DFT results

1. Si (Pm-3m): LDA density of electronic states g(E) within roughly 0.2 eV on either side of the Fermi level 0.426 states/eV per atom, average Fermi velocity 13.22 10⁵ m/s
2. P2Te3 (C2/m): rev-vdW-DF2 (remark: doubtful: it relaxed to a cell whose proportions differ from the given one's by over 8%) density of electronic states g(E) within roughly 0.2 eV on either side of the Fermi level 0.109 states/eV per atom, G_Hill 22.19 GPa, polycrystalline Young's modulus (Hill) 55.19 GPa, elastic modulus C11 86.57 GPa, elastic modulus C12 23.27 GPa, elastic modulus C13 17.04 GPa
3. Ta7Pd6 (R-3m): GGA-PBEsol V/N 16.2 Å3/atom
4. Sr2OsZnO6 (C2/m): HSE largest atomic spin magnetic moment 1.395 Bohr magnetons
5. silicon diselenide (Ibam), under 6 GPa pressure: DSH calculated bandgap 2.28 eV; vs experiment: SiSe2 (phase not stated) at ambient pressure: band gap = 2.4 eV
6. PbCdSnS3 (P3m1): r²SCAN hole effective mass m_h* harmonically averaged over directions 0.460 m_e
7. K2NiF4-type calcium orthogermanate (I4/mmm), (100) plane strained biaxially by +0.75%: GGA-PBEsol electron effective mass m* 0.42 m_e
8. A15 Ti3Ir (Pm-3n), +1.5% uniaxial strain along [110]: r2SCAN-L V/N 15.7 Å3/atom; vs experiment: unstrained Ti3Ir (Pm-3n): volume = 15.64 Å³/atom (diffraction)
9. In2Al5P3As4 (R3m), under 1 GPa pressure: HSE calculated bandgap 1.46 eV
10. cubic Laves phase UIr2: WC magnetic moment per atom 0.37 Bohr magnetons per atom
11. CuSiP2 (I-42d), [100] axis strained uniaxially by -3.6%: LDA density of electronic states g(E) within roughly 0.2 eV on either side of the Fermi level 0.504 states/eV per atom
12. PdRh3Ni4As2P2 (Pmm2): HSE density of electronic states g(E) within roughly 0.4 eV on either side of the Fermi level 0.272 states/eV per atom
13. MnPtO4 (C2/m): rev-vdW-DF2 V/N 11.3 Å3/atom
14. ordered CaZnGe0.5Sn0.5 (P-6m2): PET-OMat-S (machine-learned potential) compression modulus 45 GPa
15. ZrO2 (P3121), on the lattice of TiO2: GLLB-SC calculated bandgap 8.38 eV; vs experiment: unstrained ZrO2 (phase not stated): band gap = 5.8 eV (indirect)
16. beta-cobalt: LDA (VWN) calculated bandgap 0.00 eV; vs experiment: band gap = 0 eV (A1, metallic, no gap)